- Mo₃Si₄ (I4/mmm): PBEsol atomic volume 14 Å³ per atom
- RbRh2Sb2 (I4/mmm): r2SCAN+rVV10 crystal density 6.88 g/cm3, decomposition energy (negative if stable) -32 meV atom⁻¹, E_coh 4.15 eV per atom, Fermi-level density of states 0.32 per eV per atom
- YFe2GaC (Cmcm), (110) surface: r2SCAN surface energy σ 1.9 J m-2
- lanthanum formate (R3m): r2SCAN+rVV10 crystal density 3.33 g/cm3, decomposition energy (negative if stable) 112 meV atom⁻¹, E_coh 5.55 eV per atom
- (001) ScRuSn surface (I4/mmm): r2SCAN energy of hydrogen adsorption with the regularized-restored SCAN (r²SCAN) functional 0.285 eV, ΔE_CO* (r2SCAN) -0.74 eV, difference in adsorption energy (H minus CO) at the r2SCAN level 1.03 eV
- CaMgS2 (R-3m): r2SCAN elastic shear modulus 45 GPa, modulus of elasticity 112 GPa
- Zr₄AlN₂ (P6₃/mmc): revTPSS ΔE_f -1.2 eV per atom
- Ba₁₆Zr₃Ti₁₂IrO₄₈ (R3m): r2SCAN (remark: the magnetic order is undecided) maximum local magnetic moment 0.45 Bohr magnetons, J_s 0.01 T, energy gain of the FM state over the most stable alternative spin configuration -1 meV per magnetic atom
- Bi₃AsSe₃ (P2₁/m): HSE06 computed bandgap 0.8 eV
- (001) Sc₂CoSi₂ surface (C2/m), spin-paired calculation: PBEsol surface energy σ 1.7 J m-2
- (101) SnGe₂Si surface (I4̄2d): r2SCAN surface energy σ 1.1 J m-2
- ZnAlAsSe (R3m): the study of doping limits (r2SCAN, against HSE06's band edges) p-type pinning level E_pin − E_VBM 0.37 eV
- zinc orthostannate (P4₁22): r2SCAN atomic volume 12 Å³ per atom
- Hg₃CdTe₄ (P4̄3m): HSE06 computed E_g^dir 0.33 eV, computed electronic band gap E_g with SOC included 0.00 eV
- PbY₄Ti₃O₁₄ (R3̄m): r2SCAN atomic volume 12 Å³ per atom
- LuBi(BO₃)₂ (R3̄): HSE06 computed bandgap 5.2 eV
- Ag2CdSnTe2Se2 (Fmm2): r2SCAN+rVV10 elastic shear modulus 12 GPa, modulus of elasticity 33 GPa
- (111̄) BiNi₂SbO₆ surface (P1̄): r2SCAN+U+rVV10 surface energy σ 1.4 J m-2
- Zr₉O₂N₄ (C2/m): r2SCAN crystal density 6.94 g/cm3, decomposition energy (negative if stable) 114 meV atom⁻¹, E_coh 6.82 eV per atom, Fermi-level density of states 0.58 per eV per atom
- TiTaC (P3m1), (10-12) surface: r2SCAN surface energy σ 2.4 J m-2
- IrVO5 (C2/c): r2SCAN+U ΔE_f -1.5 eV per atom
- (0001) Ca₃Pd₂ surface (R3̄): r2SCAN+rVV10 WF 2.8 eV
- Ca₃Ni₇B₂ (R3̄m): r2SCAN atomic volume 13 Å³ per atom; vs experiment: volume = 13.71 Å³/atom (diffraction)
- Hf₅CN₄ (R3̄m), single antimony impurity atom: r2SCAN solution energy of Sb relative to its pure element 4.71 eV, solution energy of Sb at the solubility limit 4.71 eV, ΔV per Sb atom 6.2 Å³
- elpasolite-type (NH₄)₂NaInF₆: HSE06 computed E_g^dir 7.64 eV, computed electronic band gap E_g with SOC included 7.56 eV
- spinel tricobalt tetraoxide, neutral vacancy on the O sublattice (VO): r2SCAN total magnetic moment difference (cell with one vacancy minus perfect cell) 0.00 Bohr magnetons
- Sr₆BiAl(BO₃)₆ (R3̄): r2SCAN elastic shear modulus 46 GPa, modulus of elasticity 117 GPa
- K₄(CO₃)₂·3H₂O (C2/c): r2SCANh computed E_g^dir 5.84 eV, crystal density 2.23 g/cm3, decomposition energy (negative if stable) -16 meV atom⁻¹; vs experiment: density = 2.13 g/cm³ (monoclinic)
- caesium zinc phosphate (Pna2₁): HSE06 computed E_g^dir 6.06 eV, computed electronic band gap E_g with SOC included 6.06 eV
- Co₃Os (Fm3̄m): r2SCAN crystal density 12.52 g/cm3, decomposition energy (negative if stable) 222 meV atom⁻¹, E_coh 5.35 eV per atom, Fermi-level density of states 0.90 per eV per atom
- PbCu₂S₂ (Pnma): r2SCAN+rVV10 crystal density 7.41 g/cm3, decomposition energy (negative if stable) 36 meV atom⁻¹, E_coh 3.87 eV per atom
- AgHg₂AlS₄ (I4̄2m), Na substituting for Hg (NaHg): the study of a defect (r2SCAN, against HSE06's band edges) defect formation energy for a midgap Fermi level, minimized over the allowed atomic chemical potentials 0.53 eV